Calculated properties

ordered In₀.₅Ga₀.₅S (P3m1); DFT (LDA); mean atomic volume 22.9 Å3/atom
Al₆NiIrCu₄ (P4mm); DFT-PBEsol; mean atomic volume 12.8 Å3/atom
MoTaS₄ (P6̄m2); r²SCAN+D3(BJ); mean atomic volume 18.7 Å3/atom
TiTa (P4/nmm), -1.5% biaxial strain in the (100) plane; DFT-r2SCAN; mean atomic volume 17.5 Å3/atom
MoCu3RuNi3 (Pmm2); SevenNet-0 (machine-learned potential); mean atomic volume 12.3 Å3/atom
InAgS (R-3m); DFT-PBEsol; mean atomic volume 23.6 Å3/atom
Ni₃Pt₄Co (I4/mmm), at 1.5 GPa; TPSS; mean atomic volume 13.1 Å3/atom
AlPd₆Ta (P4/mmm), -1% uniaxial strain along [001]; PET-OMat-S (machine-learned potential); mean atomic volume 15.2 Å3/atom
Pb₇SSe₄Te₂ (R3̄m), +0.8% uniaxial strain along [11-20]; DFT-PBEsol; mean atomic volume 29.4 Å3/atom
Cd₅MgSeTe₅ (P3m1); PET-OMat-S (machine-learned potential); mean atomic volume 34.8 Å3/atom
germanium(IV) oxide (C2/m); DFT-HSE06; mean atomic volume 21.9 Å3/atom; vs lab value: GeO2 (P42/mnm): volume 9.23 Å³/atom (diffraction)
orthorhombic tricopper germanide; MACE-MPA-0 (machine-learned potential); mean atomic volume 12.9 Å3/atom